Computed values

Crystal  Symmetry  System  Functional  Remark  Highest phonon wavenumber at q = 0 (without LO–TO splitting) [cm⁻¹]  experiment
Pb5SSe2Te2  R3m  -  DFT (PBEsol)  without LO-TO splitting  193  -
Y2AlSi2  Immm  biaxially strained by -0.5% in the (001) plane  PET-OMAD-S (machine-learned potential)  without LO-TO splitting  393  -
ScHf4N4  I4/m  -  r2SCAN meta-GGA  without LO-TO splitting  542  -
NiCuGa  Amm2  -  HSE06 hybrid DFT  without LO-TO splitting  314  -
Nb2Ti3Ir  R-3m  in the unit cell of Zr2Ti3Ir  DFT (PBEsol)  without LO-TO splitting  370  -
SrLaRu  Cmcm  -  MACE-MPA-0 (machine-learned potential)  without LO-TO splitting  113  -
InGa4P5  R3m  -  DFT (PBEsol)  without LO-TO splitting  382  -
In4AuSb5  Imm2  in the unit cell of In4GaSb5  PET-OMAD-S (machine-learned potential)  without LO-TO splitting  173  -
β-TiCu3  -  -  EAM (force field)  without LO-TO splitting  285  -
zinc silicon arsenide (ZnSiAs2)  R3m  -  HSE12  without LO-TO splitting  469  -
niobium oxide arsenate (NbAsO5)  P4/n  -  DFT (PBEsol)  without LO-TO splitting  955  -
GeSi7  Cm  biaxially strained by -2.4% in the (001) plane  r2SCAN meta-GGA  without LO-TO splitting  532  -
SrThBr6  C2/m  in the unit cell of CaThBr6  r²SCAN+D3(BJ)  without LO-TO splitting  204  -
2H-tungsten diselenide  P63/mmc  [11-20]–[1-100] shear strain: +3.6%  GFN1-xTB (tight binding)  without LO-TO splitting  311  unstrained WSe2 (P63/mmc): highest zone-centre phonon 310 cm⁻¹ (resonant Raman scattering)
MgYScPt2  I-4m2  biaxially strained by +1% in the (001) plane  DFT (PBEsol)  without LO-TO splitting  339  -
Al4PAs2Sb  R3m  -  DFT (PBEsol)  without LO-TO splitting  431  -
Ba3SrNb2O9  P-3m1  -  SG4  without LO-TO splitting  821  -
C5P4  R3c  P = 0.5 GPa  r²SCAN+D3(BJ)  without LO-TO splitting  1557  -
La2RuC  Immm  -  DFT (PBEsol)  without LO-TO splitting  730  -
rock-salt magnesium selenide  Fm-3m  [110]–[001] shear strain: +3.6%  DFT (PBEsol)  without LO-TO splitting  191  -
MgZn4O5  C2/m  -  DFT (PBEsol)  without LO-TO splitting  506  -
B20 nickel monosilicide  P213  -  r2SCAN meta-GGA  without LO-TO splitting  391  NiSi (Pnma): highest zone-centre phonon 398 cm⁻¹ (film, Raman scattering at room temperature)
Ba2SeH2  P-3m1  P = 8 GPa  r2SCAN meta-GGA  without LO-TO splitting  881  -
barium hafnium sulfide (BaHfS3)  R-3c  -  MACE-MPA-0 (machine-learned potential)  without LO-TO splitting  412  -
Sr2TaNbF14  Pm  +1.5% biaxial (001) strain at constant perpendicular cell length  DFT (PBEsol)  without LO-TO splitting  639  -
MgCd4O5  I4/m  -  SevenNet-0 (machine-learned potential)  without LO-TO splitting  405  -
Heusler GdPd2In  -  biaxially strained by -1% in the (001) plane  r2SCAN meta-GGA  without LO-TO splitting  141  -
RuWO5  I4mm  -  DFT (PBEsol)  without LO-TO splitting  960  -
InAl2GaAs2Sb2  Pm  biaxially strained by +1.5% in the (010) plane  r2SCAN meta-GGA  without LO-TO splitting  341  -
PbCdSn2Se4  C2/m  -  DFT (PBEsol)  without LO-TO splitting  149  -
Ag2BiAsO6  C2  -  r2SCAN meta-GGA  without LO-TO splitting  639  -
Na2CdCl4  Cmmm  -  r²SCAN+D3(BJ)  without LO-TO splitting  228  -